Simulation summary

Crystal	Space group	System	measured	Functional	Remark	Result
BaPb₃Ga₄O₁₀	P1	-	-	r2SCAN meta-GGA	without LO-TO splitting	highest optical phonon frequency at Γ 817 1/cm
Hg₃GeS₄	P1	-	-	MN12-SX	-	computed Eg^dir 2.360 eV
LiLuS₂	I4₁/amd	-	-	B1WC	-	computed Eg^dir 2.939 eV
BiVO₄	C2	-	-	r2SCAN meta-GGA	-	median ħω of optical transitions 6.567 eV
FeSi2	P42/mnm	-	FeSi2 (P4/mmm): volume 12.47 Å³/atom (diffraction)	r2SCAN meta-GGA	-	atomic volume 14.5 Å³/atom
Y₃Ru₂In	P4/mmm	-	-	HSE06 hybrid DFT	-	electronic density of states near the Fermi level (within about 0.2 eV) 0.416 states/eV per atom; Hill shear modulus 49.15 GPa; Young's modulus (Voigt–Reuss–Hill average) 125.1 GPa; elastic stiffness constant C11 182.4 GPa; elastic stiffness constant C12 44.38 GPa; elastic stiffness constant C13 62.06 GPa
Pt₇Ni	Fm3̄m	-	-	N12	doubtful	magnetic moment per atom 0.25 μB per atom
ordered CdSe₀.₂₅Te₀.₇₅	I4̄2m	-	-	r2SCAN meta-GGA	-	lowest optical-branch frequency at the BZ center (negative for an imaginary mode) 36.91 1/cm
TiCr3Al2	P4/mmm	-	-	DFT (PBEsol)	-	atomic volume 13.7 Å³/atom
PtAg	Pm3̄m	-	-	BEEF-vdW	-	atomic volume 17.2 Å³/atom
Ru₂Al₃	I4/mmm	-	-	DFT (PBEsol)	-	ab-plane electron-phonon resistivity at 300 K 6.883 μΩ-cm; 300 K lattice-scattering resistivity along c 22.12 μΩ-cm; λep 0.168; electron MFP at 300 K 20.79 nm
Cu₃Pd	R3̄m	-	-	vdW-DF-C09	-	electronic density of states near the Fermi level (within about 0.2 eV) 0.348 states/eV per atom; Fermi-surface average of vF 8.165 10⁵ m/s
AgIn₃P₂Se₂	P4̄m2	-	-	DFT (PBEsol)	without LO-TO splitting	highest optical phonon frequency at Γ 317 1/cm
Mg₂CdZnO₄	R3̄m	-	-	v2-sregTM	-	computed Eg^dir 1.998 eV
AgVO₃	R3̄c	-	AgVO3 (C2/c): volume 14.08 Å³/atom (diffraction)	r2SCAN meta-GGA	-	atomic volume 10.6 Å³/atom
Zr₂Al	P6̄2m	-	-	DFT (PBEsol)	without LO-TO splitting	highest optical phonon frequency at Γ 327 1/cm
Ta₃TiV₂N₆	P6̄	-	-	DFT (PBEsol)	-	electron-phonon resistivity at 300 K 21.8 μΩ-cm
RbCdIrI₂Br₂Cl₂	P1	-	-	PET-MAD-S 1.6 (machine-learned potential)	-	atomic volume 34.6 Å³/atom
Ca₃In₂Al	P4/mmm	-	-	DFT-LDA	-	computed energy gap 0.00 eV
Mg₃Zn₃S₂Te₄	Cm	-	-	DD-RSH-CAM	-	computed energy gap 2.70 eV
Y4In3GaSe2	Pm	+2.4% uniaxial strain along [010], other dimensions held	-	HSE06 hybrid DFT	-	electronic density of states near the Fermi level (within about 0.2 eV) 0.196 states/eV per atom; elastic strain energy 5.924 meV/atom; uniaxial stress (tension positive) 3.083 GPa
Al₂GeSe	I4̄2d	-	-	DFT (PBEsol)	-	elastic Debye temperature θD 337.8 K
Ge₂P₂Te₅	P3̄m1	-	-	r2SCAN+rVV10+SOC	-	atomic volume 26.2 Å³/atom
SrLaAg₂Sn₂	P3̄m1	-	-	r2SCAN meta-GGA	-	mass density 6.774 g/cc; average nearest-neighbor distance ⟨dNN⟩ 3.010 Å; cell parameter a 4.837 Å; c-axis lattice parameter 8.223 Å; mean distance between the tin site and the 3 closest atoms 2.794 Å
Ca₄Zr₃PbO₁₂	Im3̄m	-	-	BEEF-vdW	-	computed energy gap 2.57 eV
Ag₃LiS₂	R3̄m	-	-	r2SCAN meta-GGA	doubtful: it relaxed to a cell whose proportions differ from the given one's by over 8%	direction-averaged hole mass mh (harmonic mean) 1.686 m₀; elastic stiffness constant C11 27.02 GPa; elastic stiffness constant C12 23.26 GPa; elastic stiffness constant C13 37.17 GPa; elastic stiffness constant C33 63.86 GPa
WO₃	P2₁/c	[001], [010] shear strain component = +3.6%	-	r2SCAN meta-GGA	without LO-TO splitting	highest optical phonon frequency at Γ 1071 1/cm
Ti₄AgSiN₂	P6̄m2	-	-	PBEsol+DMFT	-	computed energy gap 0.00 eV
chalcopyrite CuGaSe2	I-42d	+2.25% biaxial strain in the (110) plane, other dimensions held	-	DFT (PBEsol)	-	elastic strain energy 10.62 meV/atom; average in-plane normal stress (+ tensile, − compressive) 3.343 GPa
Sr₂Au₃Ge	R3̄m	-1.5% equibiaxial strain in (0001)	-	HSE06 hybrid DFT	without LO-TO splitting	highest optical phonon frequency at Γ 151 1/cm
Zn₂SnSiAs₄	I4̄2m	pressure: 1 GPa	-	HSE06 hybrid DFT	without LO-TO splitting	highest optical phonon frequency at Γ 423 1/cm
LaSc2Mg3	P4/mmm	-	-	PET-OMat-S (machine-learned potential)	doubtful: it relaxed to a cell whose proportions differ from the given one's by over 8%	E_f -0.04 eV/atom